Calculated properties

CdHg4S5 in Imm2, (100) surface, 8.3 Å film
functional: HSE
ionization potential (IP): 6.23 eV

β-Si3N4 in P63/m
functional: PBEsol+D3(BJ)
remark: doubtful: it includes the strain energy of another functional's geometry
formation enthalpy: -1.43 eV atom⁻¹
measured: formation enthalpy = -828 kJ/mol (powder, 298.15 K, fluorine combustion calorimetry)

chromium thiophosphate (CrPS4) in #12, 2D sheet, 1-layer-thick film
functional: rev-vdW-DF2
nearest-neighbor distance averaged over all atoms: 2.114 Å
vertical distance between the top and bottom atoms: 3.677 Å
unit-cell parameter a: 7.211 Å
lattice parameter b: 10.86 Å

ordered CdCl1.5Br0.5 in #156, Se substitutional on Br (Se_Br), substituted fraction x = 1/4
functional: PBEsol+D3(BJ)
remark: doubtful: the moment doesn't fit the electron count, so bands are partly filled on this k-mesh
calculated maximum bandgap in the neighbourhood of the Fermi energy: 2.268 eV
calculated occupied-unoccupied gap: 0.000 eV

(100)-oriented PdNiGe2 surface in #31, film 7.1 angstroms in thickness
functional: GGA-PBEsol
remark: doubtful: it includes the strain energy of another functional's geometry
γ_surf: 1.41 J m⁻²

Na2MnCoAs2 in #115, neutral N in an interstitial position (N_i), 24-atom supercell, referenced to the pure elements
functional: PET-OMat-S (machine-learned potential)
formation enthalpy: 1.08 eV

tetragonal tin monoxide, 2D sheet, 1-layer-thick film
functional: r2SCAN+D3(BJ)
calculated energy band gap: 3.39 eV
measured: SnO (P4/nmm): optical gap = 4.2 eV (nanostructure, 1 layer, electron energy-loss onset)

lithium tetrafluoroaluminate (LiAlF4), (110)-oriented film, around 9 Å in thickness
functional: GGA-PBEsol
unit-cell parameter a: 4.146 Å
lattice parameter b: 5.863 Å
nearest-neighbor distance averaged over all atoms: 1.717 Å
vertical distance between the top and bottom atoms: 8.596 Å

NiCuAl in P3m1, (11-20) surface, 5.4 Å film
functional: GGA-PBE
E_vac − E_F: 4.24 eV

Zr4Nb2SiCN4 in #8
functional: GGA-PBEsol
formation enthalpy: -0.92 eV atom⁻¹

SnBiSbS4, neutral S vacancy (V_S) (next to 3 Bi) in a sheet, 28-atom host supercell
functional: GGA-PBEsol
conduction band minimum below the vacuum level: 5.05 eV

(11-20)-oriented 15R-zinc sulfide surface, film 7.6 angstroms in thickness
functional: GGA-PBEsol
conduction band minimum below the vacuum level: 3.52 eV
measured: ZnS (phase not stated): electron affinity = 3.9 eV (300 K)

chalcopyrite zinc germanium arsenide in #122, Cu substitutional on Zn (Cu_Zn), x_Cu = 25%
functional: r²SCAN
unit-cell parameter a: 5.636 Å
average distance from the dopant site to its 4 nearest neighbors: 2.358 Å
relative variation of the volume per atom: -1.552 %

CrTiN2 in P4/mmm, (110) surface, 4.2 Å film
functional: GGA-PBEsol
γ_surf: 1.35 J m⁻²

In2Al3P2As3 in R3m, (11-20) surface, 4.1 Å film
functional: GGA-PBE
conduction band minimum below the vacuum level: 3.65 eV

TiMo2CrB4 in #38, neutral N in an interstitial position (N_i), 24-atom host supercell
functional: HSE
net spin magnetization integrated over the cell: 6.807 μB
largest atomic spin magnetic moment: 2.214 μB

WGeSi in #12
functional: GGA-PBEsol
density of states within about 0.2 eV of the Fermi energy: 0.161 states/eV per atom

ordered PtS0.75Se0.75Te0.5 in #6, neutral Se vacancy (V_Se) (site 3 of 3), 24-atom supercell, referenced to the pure elements
functional: SevenNet-l3i5 (machine-learned potential)
remark: doubtful: it includes the strain energy of another functional's geometry
formation enthalpy: 0.78 eV

(11-20)-oriented AuCu3 surface in #166, film 4.0 angstroms in thickness
functional: GGA-PBEsol
remark: doubtful: the k-mesh, or the interpolation on it, may be too coarse
E_vac − E_F: 4.73 eV

Ga3P2As in P3m1, (11-20) surface, 5.8 Å film
functional: GGA-PBEsol
calculated lowest direct band-gap energy E_dir: 0.555 eV

(010)-oriented PtPdGeSi surface in #26, film 18.3 angstroms in thickness
functional: r²SCAN
density of states within about 0.2 eV of the Fermi energy: 0.325 states/eV per atom

cubic GeTe in Fm-3m, (100) surface, 12.0 Å film
functional: rVV10
remark: doubtful: the cells may differ in a second way, such as a distortion that only some of them made, so their differences needn't come from the stated change
conduction band minimum below the vacuum level: 3.83 eV
measured: GeTe (R3m): electron affinity = 4.2 eV (2e+20 carriers per cm³, from Al-Al2O3-GeTe junction, tunnelling)

ordered Ge0.5SiSn0.5C in #156, B substitutional on C (B_C) (site 4 of 4), substituted fraction x = 1/12
functional: r²SCAN
substitution energy E_sub: -0.21 eV

LiInOTe in #25
functional: GGA-PBE
density of states within about 0.4 eV of the Fermi energy: 0.193 states/eV per atom